First-principles data

Compound & Symmetry & Case & experimental value & Functional & Remark & Maximum zone-center phonon frequency (no LO-TO splitting) [cm^-1] \\
\hline
ZrSiS & P4/nmm & under biaxial strain of -1% in the (110) plane & unstrained ZrSiS (tetragonal PbFCl-type, P4/nmm): highest zone-centre phonon = 347 cm⁻¹ (single crystal, 300 K, Raman spectroscopy) & PET-OMat-S+D3(BJ) (machine-learned potential) & without LO-TO splitting & 373 \\
C$_{16}$H$_4$F$_6$P$_2$Se$_2$ & P$\bar{1}$ & - & - & HSE06+D3(BJ) & without LO-TO splitting & 3252 \\
FeRhPdMn & I$\bar{4}$m2 & - & - & PET-OMat-S (machine-learned potential) & doubtful: it relaxed to a cell whose proportions differ from the given one's by over 8%; without LO-TO splitting & 211 \\
Sr$_2$NiI & P2$_1$/m & - & - & PET-OMat-S (machine-learned potential) & without LO-TO splitting & 189 \\